crystal, symmetry, method, volume [Å³/atom], experiment
Na2SrMg(PO4)2, P21/c, DFT-r2SCAN, 11.6, volume 11.61 Å³/atom (diffraction)
Ba2Pt4GaSb3, P-4m2, DFT-r2SCAN, 23.5, -
Mg4TiTa3N8, R-3m, DFT-r2SCAN, 10.2, -
titanium diphosphide (TiP2), P4/nmm, DFT-r2SCAN, 14.3, -
WPt2Zn, P4/mmm, DFT-r2SCAN, 14.8, -
Ba2La3Si7, P-62m, DFT-r2SCAN, 26.1, -
Nb4NiRh4, I4/mmm, DFT-r2SCAN, 15.2, -
HfZr4TiSi4, P4/m, DFT-r2SCAN, 18.1, -